DFT results

SevenNet-l3i5 (machine-learned potential) run on W3MoO12 in I4mm, -1.2% biaxial strain in the (001) plane finished: strain-induced change in total energy = 5.722 meV atom⁻¹, mean in-plane normal stress in the tension-positive convention = -5.192 GPa
SevenNet-l3i5 (machine-learned potential) run on TiAl₃N₄ in P4̄3m finished: heat of formation = -1.29 eV/atom
DFT (LDA) run on Co₆TiSiGe₅ in P6mm, ε_[0001] = +0.75%, uniaxial finished: theoretical band gap = 0.00 eV
DFT-r2SCAN run on cubic SnTiO₃ (remark: doubtful) finished: CBM effective mass = 0.69 m_e
DFT-PBE run on α-MnS in Fm-3m, +2.4% biaxial strain in the (001) plane (remark: not the ground state) finished: mean atomic volume = 17.2 Å³ per atom; vs measured: unstrained MnS (Fm-3m): volume = 17.82 Å³/atom (diffraction)
DFT-PBE run on Hf₄Ti₄Si₅ in Cmmm, (001)-plane biaxial strain: +3% finished: mean atomic volume = 19.0 Å³ per atom
DFT-PBEsol run on In₂GaAlO₆ in Cm, (100)-plane biaxial strain: -2.4% finished: strain-induced change in total energy = 8.852 meV atom⁻¹, mean in-plane normal stress in the tension-positive convention = -4.992 GPa
DFT-PBE run on ZrSi₇C₈ in Pm finished: CBM effective mass = 0.46 m_e
PET-OMAD-S (machine-learned potential) run on Al2B2N3Sb in P-6m2 (remark: doubtful: it includes the strain energy of another functional's geometry) finished: heat of formation = 2.05 eV/atom
PET-OMAD-S (machine-learned potential) run on Cd₃NSb in Pmmm finished: Hill shear modulus = 19.26 GPa, Young's modulus E in the Hill approximation = 52.38 GPa, largest normal-mode wavenumber at the simulation cell's Brillouin-zone center = 396.0 cm-1
DFT-PBEsol run on ordered W₀.₅Mo₀.₅Te₂, two-dimensional structure finished: average nearest-neighbour interatomic distance = 2.706 Å, vertical height h between the lowest and highest atoms = 3.613 Å, lattice parameter a = 3.494 Å, lattice parameter b = 6.052 Å, average distance from the Te site to its 3 nearest neighbors = 2.708 Å
SevenNet-0 (machine-learned potential) run on kesterite Cu₂ZnSnS₄, ε_[001] = -2.25%, uniaxial finished: strain-induced change in total energy = 1.261 meV atom⁻¹, uniaxial stress (tension positive) = -0.849 GPa
DFT-PBE run on body-centered cubic Al finished: crystal density = 2.641 g/cm3, average nearest-neighbour interatomic distance = 2.804 Å, lattice parameter a = 3.237 Å, smallest separation between any aluminum atom and another atom = 2.804 Å; vs measured: Al (cubic, Fm-3m): density = 2.7 g/cm³ (293 K)
DFT-PBE run on ordered Ge₀.₆₂₅Sn₀.₃₇₅ in P3m1, -3.6% [0001] uniaxial strain, lateral dimensions fixed finished: uniaxial stress (tension positive) = -4.291 GPa
DFT (LDA) run on PbZnSe₂ in P6̄m2 finished: mean atomic volume = 29.1 Å³ per atom
PET-OMat-S (machine-learned potential) run on Ga₃Al₃As₅P in P3m1 finished: mean atomic volume = 23.2 Å³ per atom